Computed values

PBEsol run on KVS2O8 (space group C2/m) finished: net magnetic moment = 0.17 μB/atom
HSE06 run on PuRuB4 (space group Cmmm, no. 65), +3% uniaxial strain along [010] (remark: not the ground state) finished: net magnetic moment = 0.84 μB/atom
PBEsol run on ScFe2Ga4 (space group I4/mmm, no. 139), at 8 GPa finished: net magnetic moment = 0.45 μB/atom
HSE06 run on AlB2-type chromium diboride (space group P6/mmm, no. 191), +2% biaxial strain in the (0001) plane finished: net magnetic moment = 0.79 μB/atom
r2SCAN run on Rb2LiCrI6 (space group P-3m1, no. 164), -2.25% biaxial strain in the (0001) plane, other dimensions held finished: net magnetic moment = 0.30 μB/atom
TM run on NbMo2Se4Te2 (space group P-6m2, no. 187), -0.8% uniaxial strain along [11-20] finished: net magnetic moment = 0.08 μB/atom
r2SCAN run on GdNbO4 (space group C2/c), +2% uniaxial strain along [010] finished: net magnetic moment = 1.17 μB/atom
BEEF-vdW run on L12 MnPt3 (space group Pm-3m, no. 221), spins up-up-down-down finished: net magnetic moment = 0.00 μB/atom; vs measured: MnPt3 (Cu3Au type, Pm-3m): saturation moment per atom = 1.01 μB (0 K, ordered state)
PBEsol+SOC run on Co3Al2 (space group P4/mmm, no. 123), +1.5% biaxial strain in the (001) plane finished: net magnetic moment = 0.39 μB/atom
r2SCAN+rVV10 run on TiVSTe3 (space group P3m1, no. 156) finished: net magnetic moment = 0.24 μB/atom
SOGGA run on Mn2CoIn (space group F-43m, no. 216), +1.2% biaxial strain in the (001) plane (remark: doubtful) finished: net magnetic moment = 0.47 μB/atom; vs measured: unstrained Mn2CoIn (F-43m): saturation moment per atom = 0.475 μB (polycrystal, 5 K, SQUID)
N12 run on Mn3FeIr12 (space group Im-3m) finished: net magnetic moment = 0.49 μB/atom